Calculated properties

We ran HSE06 hybrid DFT on Na2Li2ZrO4 in C2/m and found that its calculated smallest direct gap is 5.095 eV.
We ran MACE-MPA-0 (machine-learned potential) on ordered Zn0.25Hg0.75S in R3m and found that its bulk modulus is 51 GPa.
When CsNa2CuO2 in I4/mmm is calculated with DFT (PBEsol), the lowest optical phonon at the zone centre (negative if imaginary) is 42.82 cm⁻¹, the mean electronic relative permittivity is 3.965, the long-wavelength refractive index (mean over directions) is 1.991 and the birefringence (extraordinary less ordinary index) is 0.011.
We ran HSE06 hybrid DFT on TiCu5 in Cmmm and found that its volume is 13 Å³ per atom.
When Cs2Rb2BeAsP in R3m is calculated with DFT (PBEsol), the bulk modulus is 15 GPa.
We ran r²SCAN+D3(BJ)-ATM on Ag4Br3I in I-42m and found that its mean electronic relative permittivity is 4.159 and its long-wavelength refractive index (mean over directions) is 2.039.
We ran DFT-LDA on orthorhombic iron(II) disulfide (at p = 2 GPa) and found that its volume is 13 Å³ per atom. As measured, FeS2 (Pnnm) at ambient pressure has a volume of 13.61 Å³/atom (diffraction).
We ran r2SCAN meta-GGA on K4HClBr2 in P2/m (+2.25% (001) biaxial strain) and found that its energy relative to the unstrained cell is 2.402 meV/atom and its mean in-plane stress, positive in tension is 0.521 GPa.
When Ni2Ga2Si in P-3m1 is calculated with DFT (PBEsol), the volume is 13 Å³ per atom.
When Ba3Zn2As4 in C2/m is calculated with MACE-MPA-0 (machine-learned potential), the formation energy is -0.9 eV per atom.
We ran DFT (PBEsol) on Ba2IrZnO6 in Fm-3m (at 3 GPa) (remark: not the ground state) and found that its volume is 13 Å³ per atom.
We ran PET-OMAD-S (machine-learned potential) on Ca2Rh2Hg in Immm and found that its lowest optical phonon at the zone centre (negative if imaginary) is 67.45 cm⁻¹.
When YAlSi2 in P-3m1 is calculated with HISS (remark: doubtful), the density of states within about 0.2 eV of the Fermi level is 0.264 states/eV per atom.
We ran SevenNet-0 (machine-learned potential) on KNaHfF6 in P312 and found that its lowest optical phonon at the zone centre (negative if imaginary) is 66.46 cm⁻¹.
When W4Si3Ge5 in Imm2 is calculated with optB88-vdW, the volume is 15 Å³ per atom.
When ordered Al1.5In0.5S3 in Cm (+1% (001) biaxial strain) is calculated with r2SCAN meta-GGA, the static dielectric constant is 7.
When HfTaTi2N4 in I4/mmm is calculated with DFT (PBEsol), the bulk modulus is 309 GPa.
We ran PET-MAD-S 1.6 (machine-learned potential) on CsCl-type cesium auride in Pm-3m and found that its volume is 39 Å³ per atom. When it is measured, the volume is 38.71 Å³/atom (diffraction).
We ran DFT (PBEsol) on BeCdSeTe in Pmm2 (uniaxial ε_[001] = +1.5%, ε_⊥ = 0) (remark: without LO-TO splitting) and found that its highest zone-center phonon is 462 cm⁻¹.
We ran PBEsol+DMFT on Ni7Ge in Fm-3m (+3.6% biaxial strain in the (001) plane, other dimensions held) and found that its largest lasting moment of a d shell in the paramagnet is 0.340 μB, its largest instantaneous moment of a d shell is 1.050 μB and its mass enhancement of the quasiparticles is 2.147.
We ran HISS+SOC on Pt6InGe in P4/mmm and found that its density of states within about 0.2 eV of the Fermi level is 0.331 states/eV per atom.
When Zr4CO3 in Pm-3m is calculated with TM, the volume is 12 Å³ per atom.
When SrPd3Au2 in P6/mmm is calculated with DFT (PBEsol), the lowest optical phonon at the zone centre (negative if imaginary) is 40.52 cm⁻¹, the resistivity from phonons at 300 K (in the basal plane) is 26.26 μΩ cm, the resistivity from phonons at 300 K (along c) is 10.31 μΩ cm, the electron-phonon coupling constant λ is 0.272 and the electrons' mean free path at 300 K is 10.75 nm.
When LaPt2Al2 in P4/mmm (at the lattice parameters of LaPt2Zn2) is calculated with PBEsol+SOC, the density of states within about 0.2 eV of the Fermi level is 0.594 states/eV per atom.